Simulation summary

Calculations on zinc-blende cadmium sulfide with TPSS (remark: without LO-TO splitting) yield a highest-frequency Γ mode without LO–TO splitting of 219 cm-1. As measured, CdS (F-43m) has a highest zone-centre phonon of 246 cm⁻¹ (film, 4.1 nm, 100 K, in situ resonant Raman).
With PBEsol, we obtain for lead zirconate (P4mm, tetragonal) (-2% biaxial strain in the (001) plane) a volume of 14.2 Å³/atom. Experiment gives unstrained PbZrO3 (Pbam) a volume of 14.27 Å³/atom (100 K, diffraction).
Calculations on ordered TiS1.75Te0.25 (R3m, rhombohedral) with MACE-MPA-0 (machine-learned potential) yield an incompressibility of 48 GPa.
Calculations on ordered Sc0.75Al0.25N (P2/c, monoclinic) with PBEsol yield a heat of formation of -1.84 eV atom⁻¹.
With SevenNet-l3i5+D3(BJ) (machine-learned potential), we obtain for LaScF6 (P-3m1, trigonal) a stiffness matrix element C44 of 20.82 GPa.
Calculations on tungsten trioxide (Pm-3m, cubic) (-3% uniaxial strain along [110]) with PBE yield an energy relative to the unstrained structure of 9.249 meV/atom and an axial stress under uniaxial loading (tensile positive) of -7.068 GPa.
With GFN1-xTB (tight binding), we obtain for Sn3Ge4C (P3m1, trigonal) (-0.75% biaxial strain in the (10-10) plane) (remark: doubtful: the cells may differ in a second way, such as a distortion that only some of them made, so their differences needn't come from the stated change) a volume of 23.1 Å³/atom.
With LDA, we obtain for alpha-tin monoxide a volume of 16.3 Å³/atom. As measured, it has a volume of 17.46 Å³/atom (diffraction).
Calculations on SrAl4 (I4/mmm) (-1.5% biaxial strain in the (110) plane) with PW91 yield a density of states N(E) averaged over approximately EF ± 0.2 eV of 0.251 states/eV per atom, an energy relative to the unstrained structure of 3.761 meV/atom and a mean in-plane stress σ∥ (positive = tensile) of -1.853 GPa.
Calculations on ordered GaP0.4As0.6 (R3m, rhombohedral) with GFN1-xTB (tight binding) yield a volume of 23.4 Å³/atom.
Calculations on yttrium niobate (P21, monoclinic) (+0.75% uniaxial strain along [001]) with r2SCAN yield an orientationally averaged effective hole mass (harmonic average) of 1.764 m0.
Calculations on TiHf (Pmm2) (+1% uniaxial strain along [100]) with PBEsol yield a calculated energy band gap of 0.00 eV.
With TPSS, we obtain for WSSe (P2/m) a density of states N(E) averaged over approximately EF ± 0.2 eV of 0.391 states/eV per atom.
With PBE, we obtain for GaAl5N6 (P31m, trigonal) (-1% biaxial strain in the (11-20) plane) an energy relative to the unstrained structure of 2.763 meV/atom and a mean in-plane stress σ∥ (positive = tensile) of -4.003 GPa.
Calculations on fluorite titanium dioxide (Fm-3m, cubic) with MACE-MPA-0 (machine-learned potential) yield an energy relative to anatase of 275.4 meV/atom.
With PBE+D3(BJ), we obtain for potassium hexachloroniobate(V) (F-43m, cubic) (+0.8% biaxial strain in the (001) plane) (remark: without LO-TO splitting) a highest-frequency Γ mode without LO–TO splitting of 361 cm-1.